First-principles data

1. Na3LiCu4S4 (space group C2/m, No. 12): HSE12s calculated E_gap 1.80 eV
2. Ga4AlN5 (space group I-4, No. 82): HSE06 calculated E_gap 3.50 eV; vs lab value: Al0.2Ga0.8N (alloy, P63mc): band gap = 3.81 eV (film, photoluminescence peak)
3. Pd7PtIn4 (space group P-1, No. 2): HSEsol calculated E_gap 0.00 eV
4. CdZn4SSe4 (space group R3m): AM05 calculated E_gap 0.90 eV
5. Cu2SnSiAs4 (space group I-42m): HISS calculated E_gap 0.00 eV
6. SrSi2-type BaSi2, ε = +1.5% along [001], all other strain components zero: PBEsol calculated E_gap 0.00 eV; vs lab value: unstrained BaSi2 (Pnma): band gap = 1.3 eV
7. CsRbSrCaAs2 (space group Pmm2, No. 25): HSE06 calculated E_gap 1.67 eV
8. CsBrF6 (space group R-3m, No. 166), ε_biax = +0.75% in the (11-20) plane: PBEsol calculated E_gap 3.94 eV
9. CsBrF2 (space group P63/mmc): HSE06 calculated E_gap 4.91 eV
10. Cr4Ru (space group I4/m, No. 87), ε_biax = -2% in the (001) plane: revTPSS calculated E_gap 0.00 eV
11. YAl3O6 (space group R3, No. 146), uniaxial strain ε = +0.75% along [0001]: PBEsol calculated E_gap 5.04 eV
12. CaAlAsO (space group P63mc, No. 186): HSE06 calculated E_gap 2.90 eV
13. HfSn3O8 (space group I-42m, No. 121): HSE06 calculated E_gap 3.52 eV
14. Hf2Sn (space group I4/mmm, No. 139): mBEEF calculated E_gap 0.00 eV
15. Pt2GaSi (space group P4/mmm): r2SCAN calculated E_gap 0.00 eV
16. ZnIn2Te2Se2 (space group C2, No. 5): HSE06 calculated E_gap 1.49 eV